DFT results

* Rh2Si (No. 62): HSE06+D3 ΔE_f -1.01 eV per atom
* LuNaS2 (No. 166): vdW-DF2 ΔE_f -2.01 eV per atom
* Fe2TiO4 (Imma): HSE06+D3 (remark: D3 may have made this false) ΔE_f -2.29 eV per atom [experiment: Fe2TiO4 (ulvöspinel, Fd-3m): formation enthalpy -1493.8 kJ/mol (298.15 K)]
* chalcopyrite AgInS2: vdW-DF3-opt2 ΔE_f -0.44 eV per atom
* beta-LiAl (Fd-3m): r2SCANh ΔE_f -0.20 eV per atom [experiment: formation enthalpy -48.1 kJ/mol (298 K)]
* Co2SiTi (No. 225): rVV10 ΔE_f -0.62 eV per atom [experiment: formation enthalpy -245.6 kJ/mol (powder, 298 K, high-temperature direct synthesis calorimetry)]
* Ru3Sn7 (Im-3m): RPBE ΔE_f -0.14 eV per atom
* rock-salt CdO: optB86b-vdW ΔE_f -1.18 eV per atom [experiment: formation enthalpy -61 kcal/mol (NaCl structure)]
* gamma-InSe: MS2 ΔE_f -0.48 eV per atom [experiment: formation enthalpy -118 kJ/mol (at 298 K)]
* 1T-Cl2V: revTPSS (remark: it relaxed far from the starting structure) ΔE_f -1.27 eV per atom [experiment: formation enthalpy -452 kJ/mol (298 K)]
* hexagonal B2Re: revPBE+D3 ΔE_f -0.49 eV per atom
* Al2NiY (No. 63): PBE ΔE_f -0.66 eV per atom
* Fe2MnSi (No. 225): rev-vdW-DF2 ΔE_f -0.35 eV per atom
* delafossite CrCuO2: RPBE ΔE_f -1.32 eV per atom [experiment: formation enthalpy -670.8 kJ/mol (delafossite 3R, powder, 298 K, third-law analysis of literature emf data with measured heat capacity)]
* Cs2Hg3I8 (No. 8): optB88-vdW ΔE_f -0.70 eV per atom
* Au2Ti (No. 139): HSE06 ΔE_f -0.46 eV per atom